When rhombohedral Mo2Si5C7 (R3m, #160) (pressure: 4 GPa) is calculated with PBEsol, the a-axis length is 3.072 Å, the c-axis lattice parameter is 55.38 Å, the theoretical density is 4.582 g/cm3, the average nearest-neighbor distance is 1.898 Å, the minimum distance from Si to its nearest neighbors is 1.874 Å and the largest Si–ligand distance in the first coordination shell is 1.901 Å.
When trigonal ordered CdSe0.5Te0.5 (P3m1, #156) (biaxial ε_∥ = +0.8%, (0001) plane) is calculated with PBEsol, the a-axis length is 4.469 Å, the c-axis lattice parameter is 7.208 Å, the theoretical density is 5.747 g/cm3, the average nearest-neighbor distance is 2.682 Å, the minimum distance from Te to its nearest neighbors is 2.772 Å and the largest Te–ligand distance in the first coordination shell is 2.809 Å.
When hexagonal ordered W0.75Mo0.25S2 (P-6m2, #187) is calculated with PBE+D3(BJ), the a-axis length is 3.153 Å, the c-axis lattice parameter is 24.26 Å, the theoretical density is 7.188 g/cm3, the average nearest-neighbor distance is 2.405 Å, the minimum distance from S to its nearest neighbors is 2.400 Å and the largest S–ligand distance in the first coordination shell is 2.407 Å.
When SbNiS3 (C2/m) (at 4.5 GPa) is calculated with rVV10, the a-axis length is 6.638 Å, the cell length b is 10.58 Å, the c-axis lattice parameter is 5.904 Å, the theoretical density is 4.842 g/cm3 and the average nearest-neighbor distance is 2.359 Å.
We ran PBE on hexagonal LaZn3C2 (P6/mmm, #191) and found that its a-axis length is 5.424 Å, its c-axis lattice parameter is 3.305 Å, its theoretical density is 7.079 g/cm3 and its average nearest-neighbor distance is 2.419 Å.
We ran PBE+D3(BJ) on monoclinic ZrPt3Se8 (P2/m, #10) and found that its a-axis length is 6.371 Å, its cell length b is 3.751 Å, its c-axis lattice parameter is 10.73 Å, its theoretical density is 8.472 g/cm3, its average nearest-neighbor distance is 2.551 Å and its β (conventional cell) is 90.78 deg.
When BaNiF4 (Cmc21) is measured, a = 4.159, b = 14.492, c = 5.808 Å (296 K, diffraction, on the paper's own axes). We ran PBEsol on BaNiF4 (Cmc21) (-0.75% uniaxial strain along [100]) and found that its a-axis length is 4.105 Å, its cell length b is 14.39 Å, its c-axis lattice parameter is 5.788 Å, its theoretical density is 5.284 g/cm3, its average nearest-neighbor distance is 2.079 Å and its minimum distance from Ba to its nearest neighbors is 2.597 Å.
In the lab, Ta2O5 (phase not stated) shows a density of 8.2 g/cm³ (printed as specific gravity). We ran PBEsol on Ta2O5 (Pmm2) and found that its a-axis length is 3.837 Å, its cell length b is 7.308 Å, its c-axis lattice parameter is 6.193 Å, its theoretical density is 8.452 g/cm3 and its average nearest-neighbor distance is 1.935 Å.
We ran PBE+D3(BJ) on trigonal MoVS3Se (P3m1, #156) and found that its a-axis length is 3.179 Å, its c-axis lattice parameter is 11.92 Å, its theoretical density is 5.123 g/cm3, its average nearest-neighbor distance is 2.392 Å, its minimum distance from Mo to its nearest neighbors is 2.391 Å and its largest Mo–ligand distance in the first coordination shell is 2.520 Å.
When rhombohedral Co3NiSi8 (R-3m, #166) is calculated with PBE, the a-axis length is 3.794 Å, the c-axis lattice parameter is 37.26 Å, the theoretical density is 4.936 g/cm3, the average nearest-neighbor distance is 2.303 Å, the minimum distance from Co to its nearest neighbors is 2.280 Å and the largest Co–ligand distance in the first coordination shell is 2.338 Å.
We ran PBEsol on monoclinic TaVO5 (Pm, #6) (pressure: 4.5 GPa) and found that its a-axis length is 3.729 Å, its cell length b is 3.589 Å, its c-axis lattice parameter is 6.235 Å, its theoretical density is 6.287 g/cm3, its average nearest-neighbor distance is 1.815 Å and its minimum distance from O to its nearest neighbors is 1.680 Å.
When tetragonal sodium lanthanum titanate (NaLaTi2O6) (P4/mmm, #123) is calculated with PBEsol, the a-axis length is 3.851 Å, the c-axis lattice parameter is 7.793 Å, the theoretical density is 5.082 g/cm3, the average nearest-neighbor distance is 2.077 Å, the minimum distance from O to its nearest neighbors is 1.879 Å and the largest O–ligand distance in the first coordination shell is 2.017 Å.